Computed values

Task: estimate the PET-OMAD-S (machine-learned potential) result for In₂Pt₂AgLa (Cccm) (remark: without LO-TO splitting).
Answer: highest phonon wavenumber at q = 0 (without LO–TO splitting) 225 cm-1

Task: estimate the BEEF-vdW result for Cu3Au-type Pt₃Cr (under biaxial strain of +1.5% in the (001) plane, other dimensions fixed) (remark: without LO-TO splitting).
Answer: highest phonon wavenumber at q = 0 (without LO–TO splitting) 178 cm-1

Task: estimate the HSEsol result for Si₅C (P3m1) (external pressure of 6 GPa) (remark: without LO-TO splitting).
Answer: highest phonon wavenumber at q = 0 (without LO–TO splitting) 787 cm-1

In experiments on unstrained BN (hexagonal, AA' stacking, P63/mmc), the highest zone-centre phonon is 1367 cm⁻¹ (infrared spectroscopy).
Q: What does rVV10 give for h-BN (P63/mmc) (+1.5% uniaxial strain along [1-100]) (remark: without LO-TO splitting)?
A: The highest phonon wavenumber at q = 0 (without LO–TO splitting) is 1304 cm-1.

Q: What does PET-OMat-S (machine-learned potential) give for Sn₃Rh₄Nb₄Sb (P4̄3m) (biaxial ε∥ = +1%, (111) plane) (remark: without LO-TO splitting)?
A: The highest phonon wavenumber at q = 0 (without LO–TO splitting) is 222 cm-1.

Task: estimate the r2SCAN meta-GGA result for GaYRb₂Br₆ (R3̄) (in the Rb₂ScGaBr₆ lattice) (remark: without LO-TO splitting).
Answer: highest phonon wavenumber at q = 0 (without LO–TO splitting) 194 cm-1

Task: estimate the GGA-PBEsol result for In₅GaP₄Bi₂ (P3m1) (remark: without LO-TO splitting).
Answer: highest phonon wavenumber at q = 0 (without LO–TO splitting) 327 cm-1

Task: estimate the HSE06 hybrid DFT result for ZnCdPbMgTe₄ (P2/m) (remark: without LO-TO splitting).
Answer: highest phonon wavenumber at q = 0 (without LO–TO splitting) 267 cm-1

Task: estimate the r2SCAN+rVV10 result for CdGe2I6 (C2/m) (remark: without LO-TO splitting).
Answer: highest phonon wavenumber at q = 0 (without LO–TO splitting) 169 cm-1

Q: What does PET-OMat-S (machine-learned potential) give for Al₄CuIr₂Mo (P4mm) (remark: without LO-TO splitting)?
A: The highest phonon wavenumber at q = 0 (without LO–TO splitting) is 404 cm-1.

Task: estimate the r2SCAN meta-GGA result for WAu3 (Pmmm) (remark: without LO-TO splitting).
Answer: highest phonon wavenumber at q = 0 (without LO–TO splitting) 161 cm-1

Q: What does PET-OMAD-S (machine-learned potential) give for AgYS₂ (C2) (remark: without LO-TO splitting)?
A: The highest phonon wavenumber at q = 0 (without LO–TO splitting) is 288 cm-1.

Task: estimate the MACE-MPA-0 (machine-learned potential) result for Cu2CdSnSSe3 (Cm) (remark: without LO-TO splitting).
Answer: highest phonon wavenumber at q = 0 (without LO–TO splitting) 283 cm-1

Q: What does GGA-PBEsol give for ScLuLa₆O₂ (Fm3̄m) (biaxial ε∥ = +1%, (001) plane) (remark: without LO-TO splitting)?
A: The highest phonon wavenumber at q = 0 (without LO–TO splitting) is 347 cm-1.

Q: What does GGA-PBEsol give for TiZr₂TaN₄ (Pmm2) (remark: without LO-TO splitting)?
A: The highest phonon wavenumber at q = 0 (without LO–TO splitting) is 680 cm-1.

In the lab, unstrained NbLaO4 (monoclinic fergusonite, C2/c) shows a highest zone-centre phonon of 803.4 cm⁻¹ (powder, 300 K, Raman spectroscopy).
Q: What does GGA-PBEsol give for fergusonite NbLaO₄ (C2/c) (+1.6% [001] uniaxial strain) (remark: without LO-TO splitting)?
A: The highest phonon wavenumber at q = 0 (without LO–TO splitting) is 783 cm-1.

Q: What does MACE-MPA-0 (machine-learned potential) give for NbW₂TiC₄ (Pmm2) (remark: without LO-TO splitting)?
A: The highest phonon wavenumber at q = 0 (without LO–TO splitting) is 606 cm-1.

Task: estimate the r2SCAN+D3(BJ) result for In4SeS3 (Cm) (+1% biaxial strain in the (100) plane) (remark: without LO-TO splitting).
Answer: highest phonon wavenumber at q = 0 (without LO–TO splitting) 304 cm-1

Task: estimate the r2SCAN+D4 result for Li₆PO₅Br (F4̄3m) (in the Li₆PO₅Cl lattice) (remark: without LO-TO splitting).
Answer: highest phonon wavenumber at q = 0 (without LO–TO splitting) 1045 cm-1

Q: What does r2SCAN meta-GGA give for AlGaSb₂ (Pmn2₁) (remark: without LO-TO splitting)?
A: The highest phonon wavenumber at q = 0 (without LO–TO splitting) is 318 cm-1.

Q: What does PET-OMAD-S (machine-learned potential) give for InGa4Sb5 (Imm2) (remark: without LO-TO splitting)?
A: The highest phonon wavenumber at q = 0 (without LO–TO splitting) is 212 cm-1.

Task: estimate the r2SCAN meta-GGA result for Cd₄HgSTe₄ (R3m) (biaxial ε∥ = +1.6%, (0001) plane) (remark: without LO-TO splitting).
Answer: highest phonon wavenumber at q = 0 (without LO–TO splitting) 264 cm-1

Task: estimate the GGA-PBEsol result for ScZrZn2 (P4/mmm) (remark: without LO-TO splitting).
Answer: highest phonon wavenumber at q = 0 (without LO–TO splitting) 213 cm-1

Q: What does r2SCAN meta-GGA give for ScS (P6̄m2) (remark: without LO-TO splitting)?
A: The highest phonon wavenumber at q = 0 (without LO–TO splitting) is 309 cm-1.

Task: estimate the GGA-PBEsol result for Li2MgZn (Fm-3m) (remark: without LO-TO splitting).
Answer: highest phonon wavenumber at q = 0 (without LO–TO splitting) 355 cm-1

Task: estimate the HSE06 hybrid DFT result for Cu₂ZrY (Fm3̄m) (remark: doubtful; without LO-TO splitting).
Answer: highest phonon wavenumber at q = 0 (without LO–TO splitting) 188 cm-1

Task: estimate the r2SCAN meta-GGA result for AlGa₅N₅As (P3m1) (remark: without LO-TO splitting).
Answer: highest phonon wavenumber at q = 0 (without LO–TO splitting) 749 cm-1

Q: What does PET-MAD-S 1.6 (machine-learned potential) give for AlCsSi (P6̄m2) (remark: without LO-TO splitting)?
A: The highest phonon wavenumber at q = 0 (without LO–TO splitting) is 434 cm-1.

Task: estimate the HSE06 hybrid DFT result for ε-TiO (biaxial ε∥ = -0.8%, (101̄0) plane) (remark: without LO-TO splitting).
Answer: highest phonon wavenumber at q = 0 (without LO–TO splitting) 612 cm-1

Task: estimate the PET-OMAD-S (machine-learned potential) result for Sc3In2N5 (R-3m) (remark: without LO-TO splitting).
Answer: highest phonon wavenumber at q = 0 (without LO–TO splitting) 630 cm-1

Q: What does r2SCAN meta-GGA give for Sr6SnPbNF (F-43m) (remark: without LO-TO splitting)?
A: The highest phonon wavenumber at q = 0 (without LO–TO splitting) is 379 cm-1.

Task: estimate the HSE06 hybrid DFT result for InCu₃ (Pm3̄m) (remark: without LO-TO splitting).
Answer: highest phonon wavenumber at q = 0 (without LO–TO splitting) 196 cm-1